Ti4BaO3N3 (space group I4/mmm, tetragonal), compare: mixture; RPBE against the same mixture relaxed again; RPBE reaction energy for formation from the competing phases 54 meV atom⁻¹
cubic zirconia (space group Fm-3m, cubic); DFT-r2SCAN; ρ 6.21 g/cm³; E_hull (compound itself excluded from the hull) 56 meV atom⁻¹; cohesive energy of the solid 7.46 eV/atom; vs measured: density = 5.89 g/cm³ (cubic, single crystal, synthetic gem cubic zirconia); ZrO2 (phase not stated): cohesive energy = 7.6 eV per atom
HfZrNi6 (space group P-6m2); DFT-r2SCAN; compression modulus 195 GPa
ilmenite sodium antimonate; DFT-r2SCAN; volume per atom 13.0 Å3/atom; vs measured: volume = 12.92 Å³/atom (diffraction)
MoOsC (space group Pnnm); DFT-r2SCAN; compression modulus 373 GPa
Sn6In12Zn4BeMnSb24 (space group P1, triclinic); r²SCAN+rVV10; heat of formation -0.12 eV/atom
Rh2Hf7B10 (space group Cmmm, orthorhombic); DFT-r2SCAN; heat of formation -1.02 eV/atom
CuPt14Ge (space group P-1, triclinic); DFT-r2SCAN; compression modulus 255 GPa
HfThPb2S6(010) surface (space group P2_1/c, monoclinic); DFT-r2SCAN; specific surface energy 0.55 J/m²
RbBa2O5P (space group I4/mcm, tetragonal); DFT-HSE06; calculated smallest valence-to-conduction band separation at the same k-point 4.45 eV; calculated band gap including spin-orbit coupling 4.38 eV
Th2NiO4 (space group P-3m1, trigonal); DFT-r2SCAN; heat of formation -3.51 eV/atom
Sc10C5Sb4HF (space group P3m1, trigonal); DFT-r2SCAN; ρ 4.80 g/cm³; E_hull (compound itself excluded from the hull) 237 meV atom⁻¹; cohesive energy of the solid 5.21 eV/atom; DOS(EF) 0.47 per eV per atom
AgCu2TaSe4 (space group Pma2); DFT-HSE06; calculated smallest valence-to-conduction band separation at the same k-point 2.46 eV
Os4Pr3Ge13 (space group Pm-3n, cubic); DFT-r2SCAN; ρ 9.22 g/cm³; E_hull (compound itself excluded from the hull) 81 meV atom⁻¹; DOS(EF) 0.43 per eV per atom
Mg3AgTlTe5 (space group P1, triclinic); DFT-HSE06; calculated smallest valence-to-conduction band separation at the same k-point 1.57 eV; calculated band gap including spin-orbit coupling 1.33 eV
LaBi2CuO4Br2 (space group Cccm); DFT-HSE06; volume per atom 19.6 Å3/atom
L12 SnPt3; DFT-PBEsol; Wulff-averaged surface energy 1.59 J/m²; area fraction of the dominant facet family in the Wulff shape 58 %; equilibrium morphology flatness 1; particle elongation (Gibbs–Wulff construction) 1; sphericity of the Wulff shape 0.93; 5 nm particle formation energy -0.191 eV/atom
δ-MoN (space group P63mc); DFT-r2SCAN; heat of formation -0.52 eV/atom; vs measured: MoN (phase not stated): formation enthalpy = -17 kcal/mol
ThSiC2 (space group Pbca, orthorhombic); DFT-r2SCAN; magnetization M 0.00 μ_B/atom
triclinic copper tungstate; r²SCAN+U+rVV10; heat of formation -1.75 eV/atom; vs measured: formation enthalpy = -1105 kJ/mol (298 K)
Zn11Mg3O14 (space group P3, trigonal); r²SCAN+rVV10; calculated band gap Eg 1.71 eV
V2ScO4 (space group Cmmm, orthorhombic); DFT-r2SCAN; calculated band gap Eg 0.00 eV
Ag4PbMg7Ga4Se16 (space group P-4); HSEsol; magnetization M 0.00 μ_B/atom
NiCr3Ru4B8O24 (space group R-3, rhombohedral); DFT-r2SCAN; volume per atom 8.9 Å3/atom